Simulation summary

CuZnHgBSe4 in I-4, no. 82, +1% [100] uniaxial strain | r²SCAN | CBM effective mass: 0.09 m_0
ZrPd3Si5 in Imm2, no. 44 | MACE-MPA-0 (machine-learned potential) | softest optical mode frequency at q = 0 (negative if unstable): 42.52 cm⁻¹
FeGaO3 in P6_3/mmc, no. 194, parallel spin alignment | LDA+U | atomic volume: 10 Å³/atom
Ca8Pd6CuAg in Fmm2, no. 42, biaxially strained by -4.5% in the (100) plane | CHGNet 0.3.0 (machine-learned potential) | atomic volume: 24 Å³/atom
La3NbO7 in Cmcm, no. 63, +3.6% [001]/[100] shear strain | r²SCAN | computed band gap: 3.3 eV [observed: unstrained La3NbO7 (phase not stated): band gap 3.9 eV (powder)]
Al5NAs2Sb2 in Cm, no. 8, at a pressure of 2 GPa | TPSS | density of states within about 0.2 eV of the Fermi energy: 0.087 states/eV per atom
SiSn in P6_3mc, no. 186, biaxially strained by +2% in the (0001) plane | PET-OMAD-S (machine-learned potential) (remark: without LO-TO splitting) | maximum zone-center phonon frequency (no LO-TO splitting): 329 cm⁻¹
Hf3FeRh2 in P4/mmm, no. 123, biaxially strained by +2.4% in the (001) plane, cell otherwise fixed | PBEsol+DMFT | computed band gap: 0.0 eV
ZrRuFeGe in F-43m | optPBE-vdW | polycrystalline longitudinal sound velocity: 5.792 km s⁻¹ | isotropic aggregate VS: 3.053 km s⁻¹ | elastic-constant Debye temperature TD: 414.1 K
NbMnCoPt in Pmmm | PBEsol | arithmetic mean of the Voigt and Reuss shear moduli: 132.7 GPa | VRH-averaged elastic modulus E: 334.7 GPa | Poisson's ratio νH in the Hill approximation: 0.261 | polycrystalline longitudinal sound velocity: 5.698 km s⁻¹ | isotropic aggregate VS: 3.241 km s⁻¹ | elastic-constant Debye temperature TD: 453.8 K
C24H12 in P2_1/c, no. 14, at a pressure of 2 GPa | HSE06+D3(BJ) | softest optical mode frequency at q = 0 (negative if unstable): 49.73 cm⁻¹
Eu3TiPt4 in P4/mmm, no. 123 | PET-OMat-S (machine-learned potential) | arithmetic mean of the Voigt and Reuss shear moduli: 26.68 GPa | VRH-averaged elastic modulus E: 72.97 GPa | c11: 112.3 GPa | c12: 82.22 GPa | c13: 75.08 GPa | c33: 140.4 GPa
ZrRuCoGe in P4/nmm, no. 129 | RPA@PBEsol (remark: doubtful: it includes the strain energy of another functional's geometry) | energy relative to the F-43m ordering: -49.74 meV/atom
Pd12AuPb3 in P4/mmm, no. 123 | WC (remark: doubtful: it includes the strain energy of another functional's geometry) | ΔEf: -0.2 eV atom⁻¹
Rh3Cu2 in R-3m | r²SCAN | ΔEf: 0.0 eV atom⁻¹
Sc2PtCu2 in I4/mmm, no. 139 | HSE06 | atomic volume: 16 Å³/atom
LaCuF6 in R-3m, on the lattice of AcCuF6 | r²SCAN | largest on-site spin moment: 1.151 μB
CdZn2SSe2 in Imm2, no. 44 | HSE06 | computed band gap: 2.3 eV
BaCrF6 in Fm-3m, no. 225 | SCAN+rVV10 | ΔEf: -3.3 eV atom⁻¹
Ni2Pd in P2/m | EAM (force field) | softest optical mode frequency at q = 0 (negative if unstable): 56.97 cm⁻¹
As2S2Se in R-3m, no. 166 | LDA | ΔEf: -0.2 eV atom⁻¹
Cd4PbS3Te2 in Cm, no. 8, keeping the Cd4HgS3Te2 lattice | HSE06 | computed direct band gap: 2.068 eV
EuFCl in P4/nmm, no. 129, +1% [001] uniaxial strain | PBEsol | computed band gap: 0.4 eV
Li2MgSn in F-43m, no. 216 | PBEsol | ΔEf: -0.4 eV atom⁻¹
AgI3 in R-3m, no. 166, at a pressure of 6 GPa | vdW-DF2 | atomic volume: 35 Å³/atom
Cu3NbSe4 in I-42m, no. 121 | r²SCAN | computed direct band gap: 0.512 eV [observed: Cu3NbSe4 (P-43m): smallest direct gap 2.45 eV (powder, optical absorption)]
Cs2AgAuTe2 in P-6m2 | r²SCAN | ΔEf: -0.8 eV atom⁻¹
K2SBr3Cl3 in Fmm2, no. 42 | PBE0 | computed band gap: 2.9 eV
γ′-NbCo3 | WC | density of states within about 0.2 eV of the Fermi energy: 0.981 states/eV per atom | mean carrier speed at the Fermi energy: 2.620 10⁵ m/s
Fe6ZnGe in P4/mmm, no. 123 | r²SCAN | ΔEf: 0.0 eV atom⁻¹
Pb3Sn3Se4Te2 in C2/m | PET-OMAD-S (machine-learned potential) | atomic volume: 29 Å³/atom
MoRu4Al3 in P4/mmm, no. 123 | OFR2 | atomic volume: 14 Å³/atom